Simulation summary

Compound & Symmetry & Case & Functional & Remark & Result & experiment \\
\hline
Sc$_{4}$Ga$_{2}$O(001) & I4/mmm & - & r2SCAN meta-GGA & on (001), next to Ga and Sc & dissociative chemisorption energy of H$_{2}$ with fragments on neighbouring sites at the r²SCAN level -0.10 eV & - \\
PrHgTl & P$\bar{6}$2m & - & r2SCAN meta-GGA & - & E$_{f}$ -0.45 eV per atom & - \\
K2HgSnTe4 & I-42m & neutral Te vacancy & r²SCAN+rVV10 & - & net moment change per monovacancy (ΔM$_{vac}$) 0.00 μB & - \\
CaV5O7 & P21 & - & r²SCAN+U & - & bulk modulus 181 GPa & - \\
cesium hexafluorohafnate & P$\bar{3}$m1 & - & r2SCAN meta-GGA & - & bulk modulus 25 GPa & - \\
titanium monotelluride & P6$_{3}$/mmc & - & r²SCAN+rVV10 & - & net magnetic moment μ 0.00 μB/atom & - \\
Nb$_{3}$Bi & Pm$\bar{3}$n & - & r2SCAN meta-GGA & - & mass density 10.54 g/cm³; energy relative to competing phases -5 meV/atom; atomization energy per atom 5.42 eV per atom; DOS at the Fermi level 0.31 per eV per atom & - \\
pyrochlore cadmium pyrotantalate & - & hydrogen at an interstitial site ($\mathrm{H_{i}}$) & the study of a defect (r²SCAN, against HSE06's band edges) & - & formation energy of the defect with the Fermi level at mid-gap, under growth conditions that favour it -0.44 eV & - \\
NbNiB$_{3}$ & Cmcm & compare: mixture & DFT (PBEsol) & - & volume calculated with the PBEsol functional 8.70 Å³/atom; formation energy calculated with the PBEsol functional -0.580 eV per atom; largest magnetic moment on any atom in GGA-PBEsol 0.00 μB & - \\
ordered Hg$_{0.5}$Cd$_{0.5}$Se & P$\bar{4}$m2 & - & r²SCAN+rVV10 & - & elongation of the equilibrium crystal habit 1.03 & - \\
Ti2Ni2In & P42/mnm & - & r2SCAN meta-GGA & - & E$_{f}$ -0.44 eV per atom & - \\
Zr$_{2}$Co$_{2}$Zn(100) & P4/mbm & - & r2SCAN meta-GGA & - & work function 4.08 eV & - \\
MgS$_{2}$(100) & Pa$\bar{3}$ & - & r2SCAN meta-GGA & - & ionisation energy 5.83 eV & - \\
MnRuAs & P-62m & (11-21) surface & r2SCAN meta-GGA & - & γ$_{surf}$ 1.27 J m-2 & - \\
Gd$_{11}$Ni$_{4}$In$_{9}$ & Cmmm & - & r2SCAN meta-GGA & - & mass density 8.59 g/cm³; energy relative to competing phases -5 meV/atom; atomization energy per atom 4.09 eV per atom; DOS at the Fermi level 0.45 per eV per atom & - \\
AgCuHgSiSe4 & I-4 & (103) surface & r2SCAN meta-GGA & - & γ$_{surf}$ 0.34 J m-2 & - \\
stannite Cu$_{2}$ZnSiTe$_{4}$(001) & - & - & r²SCAN+rVV10 & may be polar & γ$_{surf}$ 1.07 J m-2 & - \\
Zn6Ti36PN23 & Cm & no spin & r2SCAN meta-GGA & - & mass density 5.42 g/cm³; atomization energy per atom 5.89 eV per atom; DOS at the Fermi level 0.465 per eV per atom & - \\
AgHg$_{2}$GaS$_{4}$ & I$\bar{4}$2m & - & an optimally tuned hybrid (PBE-based) & - & SR exact-exchange weight from optimal tuning 25.1 %; spread of the Wannier function used for tuning 2.30 Å² & - \\
Zn$_{3}$BeTe$_{4}$ & P$\bar{4}$3m & - & HSE06 hybrid DFT & - & calculated energy band gap 2.72 eV & - \\
YAlTeO$_{6}$(11$\bar{2}$2) & P312 & - & r2SCAN meta-GGA & - & γ$_{surf}$ 1.49 J m-2 & - \\
LuGaO$_{3}$ & P6$_{3}$cm & - & HSE06 hybrid DFT & - & calculated smallest direct gap 4.64 eV; bandgap calculated with spin–orbit coupling (SOC) 4.60 eV & - \\
CsRe(PO4)2 & P-3 & - & r2SCAN meta-GGA & - & calculated smallest direct gap 0.54 eV & - \\
1T-ZrTe2 & P-3m1 & - & r²SCAN+rVV10 & - & E$_{f}$ -1.06 eV per atom & formation enthalpy -294.1 kJ/mol, or -1.016 eV/atom (powder, 298.15 K, fluorine combustion calorimetry) \\